Simulation summary

When half-Heusler CoHfSb is calculated with HSEsol, the elastic constant C$_{33}$ is 330 GPa, the elastic constant C$_{44}$ is 87.9 GPa and the elastic constant C$_{66}$ is 87.9 GPa. When zinc-blende InP in F-43m is calculated with r2SCAN+D4, the elastic constant C$_{33}$ is 99.8 GPa, the elastic constant C$_{44}$ is 46.2 GPa and the elastic constant C$_{66}$ is 46.2 GPa. In the lab, it shows a C44 of 45.6 GPa. When fcc gold is calculated with r2SCAN+D3, the elastic constant C$_{33}$ is 182 GPa, the elastic constant C$_{44}$ is 31.6 GPa and the elastic constant C$_{66}$ is 31.6 GPa. As measured, it has a C44 of 42 GPa (fcc, 298 K). We ran PBE0 on antifluorite beryllium carbide and found that its elastic constant C$_{33}$ is 613 GPa, its elastic constant C$_{44}$ is 220 GPa and its elastic constant C$_{66}$ is 220 GPa. When alpha-strontium phosphate is calculated with LDA, the elastic constant C$_{33}$ is 236 GPa, the elastic constant C$_{44}$ is 54.6 GPa and the elastic constant C$_{66}$ is 51.6 GPa. When NaI (sodium iodide) in Fm$\bar{3}$m, no. 225 is calculated with revPBE, the elastic constant C$_{33}$ is 22.6 GPa, the elastic constant C$_{44}$ is 6.7 GPa and the elastic constant C$_{66}$ is 6.7 GPa. As measured, NaI (Fm-3m) has a C44 of 7.36 GPa (rocksalt). When galena (lead sulfide) is calculated with OFR2, the elastic constant C$_{33}$ is 150 GPa, the elastic constant C$_{44}$ is 19.7 GPa and the elastic constant C$_{66}$ is 19.7 GPa. Experimentally, it has a C44 of 25 GPa (galena, single crystal, 298 K). We ran SCAN on zinc-blende gallium arsenide and found that its elastic constant C$_{33}$ is 117 GPa, its elastic constant C$_{44}$ is 59.4 GPa and its elastic constant C$_{66}$ is 59.4 GPa. In the lab, it shows a C44 of 59.4 GPa (zincblende, single crystal, pure). We ran r2SCAN+D3 on CaTiSiO$_5$ (calcium titanium silicate) in C2/c, no. 15 and found that its elastic constant C$_{33}$ is 260 GPa, its elastic constant C$_{44}$ is 51.6 GPa and its elastic constant C$_{66}$ is 69.4 GPa. We ran PBE+U on Co$_2$Sr$_2$O$_5$ in Ima2, no. 46 and found that its elastic constant C$_{33}$ is 147 GPa, its elastic constant C$_{44}$ is 36.4 GPa and its elastic constant C$_{66}$ is 54.5 GPa. When CsCl-type iron monoaluminide is calculated with PBEsol, the elastic constant C$_{33}$ is 279 GPa, the elastic constant C$_{44}$ is 153 GPa and the elastic constant C$_{66}$ is 153 GPa. When niningerite (magnesium sulfide) is calculated with optB86b-vdW, the elastic constant C$_{33}$ is 151 GPa, the elastic constant C$_{44}$ is 55.8 GPa and the elastic constant C$_{66}$ is 55.8 GPa. When LaB6 in Pm-3m is calculated with AM05, the elastic constant C$_{33}$ is 488 GPa, the elastic constant C$_{44}$ is 89.4 GPa and the elastic constant C$_{66}$ is 89.4 GPa. Experimentally, LaB6 (Pm-3m) has a C44 of 84 GPa (single crystal, 200 K, ultrasonic). When ilmenite magnesium titanate is calculated with optB88-vdW, the elastic constant C$_{33}$ is 265 GPa, the elastic constant C$_{44}$ is 79.8 GPa and the elastic constant C$_{66}$ is 94.2 GPa. We ran PBE on chalcopyrite zinc tin arsenide and found that its elastic constant C$_{33}$ is 81.8 GPa, its elastic constant C$_{44}$ is 40.0 GPa and its elastic constant C$_{66}$ is 40.0 GPa. When NaCl-type terbium nitride is calculated with vdW-DF2, the elastic constant C$_{33}$ is 289 GPa, the elastic constant C$_{44}$ is 114 GPa and the elastic constant C$_{66}$ is 114 GPa. When Be$_4$B (tetraberyllium boride) in P4/nmm, no. 129 is calculated with PBE+D3, the elastic constant C$_{33}$ is 339 GPa, the elastic constant C$_{44}$ is 191 GPa and the elastic constant C$_{66}$ is 116 GPa. We ran rVV10 on calcite CaCO3 in R-3c and found that its elastic constant C$_{33}$ is 87.5 GPa, its elastic constant C$_{44}$ is 35.6 GPa and its elastic constant C$_{66}$ is 46.8 GPa. Experimentally, it has a C33 of 79.6 GPa (calcite, single crystal), a C44 of 33.5 GPa (calcite) and a C66 of 43.3 GPa (calcite, single crystal). When rock-salt zirconium carbide in Fm$\bar{3}$m, no. 225 is calculated with LAK, the elastic constant C$_{33}$ is 460 GPa, the elastic constant C$_{44}$ is 165 GPa and the elastic constant C$_{66}$ is 165 GPa. Experimentally, it has a C44 of 159.3 GPa (single crystal, 298 K, carbon-deficient, ZrC0.89 to ZrC0.94). We ran HSEsol on lakargiite (calcium zirconate) and found that its elastic constant C$_{33}$ is 283 GPa, its elastic constant C$_{44}$ is 88.2 GPa and its elastic constant C$_{66}$ is 100 GPa. When rock-salt HfC in Fm-3m is calculated with vdW-DF2, the elastic constant C$_{33}$ is 445 GPa, the elastic constant C$_{44}$ is 163 GPa and the elastic constant C$_{66}$ is 163 GPa. Experiment gives it a C44 of 180 GPa (B1 NaCl, 298 K). We ran PBE on layered perovskite Sr2RuO4 in I4/mmm and found that its elastic constant C$_{33}$ is 224 GPa, its elastic constant C$_{44}$ is 61.7 GPa and its elastic constant C$_{66}$ is 55.7 GPa. In the lab, it shows a C33 of 257.2 GPa (tetragonal layered perovskite, single crystal, 4 K, resonant ultrasound spectroscopy), a C44 of 69.5 GPa (tetragonal layered perovskite, single crystal, 4 K, resonant ultrasound spectroscopy) and a C66 of 65.5 GPa (tetragonal layered perovskite, single crystal, 4 K, resonant ultrasound spectroscopy). When antiferroelectric orthorhombic lead hafnate is calculated with rev-vdW-DF2, the elastic constant C$_{33}$ is 257 GPa, the elastic constant C$_{44}$ is 72.8 GPa and the elastic constant C$_{66}$ is 84.6 GPa. When Cd2SiO4 in Fddd is calculated with AM05, the elastic constant C$_{33}$ is 269 GPa, the elastic constant C$_{44}$ is 23.2 GPa and the elastic constant C$_{66}$ is 37.5 GPa.